{"formula": "HfGe₂O₆", "sg": "C2/c", "xc": "r2SCAN", "G-modulus [GPa]": 49, "Young's modulus [GPa]": 125}
{"formula": "Cs2RuO4", "sg": "Pnma", "xc": "r2SCAN", "G-modulus [GPa]": 10, "Young's modulus [GPa]": 26}
{"formula": "Na-Tl-Bi compound Na₂Tl₃Bi", "sg": "C2/m", "xc": "r²SCAN+rVV10", "G-modulus [GPa]": 12, "Young's modulus [GPa]": 31}
{"formula": "Pd₂AsTe", "sg": "P2₁/c", "xc": "r2SCAN", "G-modulus [GPa]": 26, "Young's modulus [GPa]": 72}
{"formula": "Y₄Ni₃Ge (yttrium nickel germanide)", "sg": "Pmm2", "xc": "r2SCAN", "G-modulus [GPa]": 25, "Young's modulus [GPa]": 68}
{"formula": "Na₂PdS₂ (sodium palladium sulfide)", "sg": "Cmc2₁", "xc": "r²SCAN+rVV10", "G-modulus [GPa]": 19, "Young's modulus [GPa]": 50}
{"formula": "NaCd", "sg": "Fd-3m", "xc": "r2SCAN", "G-modulus [GPa]": 11, "Young's modulus [GPa]": 29}
{"formula": "Lu₂Ru₂O₇ (lutetium ruthenium oxide)", "sg": "Fd-3m", "xc": "r2SCAN", "G-modulus [GPa]": 99, "Young's modulus [GPa]": 258}
{"formula": "phenakite-type lithium molybdate", "xc": "r2SCAN", "G-modulus [GPa]": 18, "Young's modulus [GPa]": 48}
{"formula": "Ra₂Mg(BO₃)₂", "sg": "R-3m", "xc": "r2SCAN", "G-modulus [GPa]": 30, "Young's modulus [GPa]": 81}
{"formula": "Mo₂C (dimolybdenum carbide)", "sg": "Pbcn", "measured": "shear modulus = 139 GPa (ultrasonic pulse-echo), Young's modulus = 351 GPa (ultrasonic pulse-echo)", "xc": "r2SCAN", "G-modulus [GPa]": 156, "Young's modulus [GPa]": 401}
{"formula": "MgFeTi₄O₁₀ (magnesium iron titanium oxide)", "sg": "Amm2", "xc": "r2SCAN", "G-modulus [GPa]": 70, "Young's modulus [GPa]": 186}